Computed values

Calculations on CaHgSb (P-62m) with GGA-PBEsol yield a volume per atom of 27.0 Å³ per atom.
Calculations on YAl3N4 (Cmmm) with PET-OMat-S (machine-learned potential) yield a volume per atom of 10.1 Å³ per atom.
With PBE+D3(BJ), we obtain for AlCu (P4/mmm) a volume per atom of 12.9 Å³ per atom. Measurements on AlCu (C2/m) find a volume of 14.03 Å³/atom (diffraction).
Calculations on Cd2V2O7 (C2/m) with GGA-PBE yield a volume per atom of 14.6 Å³ per atom. In experiments on Cd2V2O7 (P-1), the volume is 12.79 Å³/atom (296 K, diffraction).
With SevenNet-l3i5 (machine-learned potential), we obtain for InAlO3 (R3c) a volume per atom of 10.6 Å³ per atom.
Calculations on Cd2SeS (P4/mmm) with MACE-MPA-0 (machine-learned potential) yield a volume per atom of 22.3 Å³ per atom.
With GGA-PBEsol, we obtain for K3NaBa2Sn2O8 (P1) a volume per atom of 17.0 Å³ per atom.
With GGA-PBEsol, we obtain for rock-salt KCl a volume per atom of 30.1 Å³ per atom. Experimentally, it has a volume of 31.08 Å³/atom (298 K, diffraction).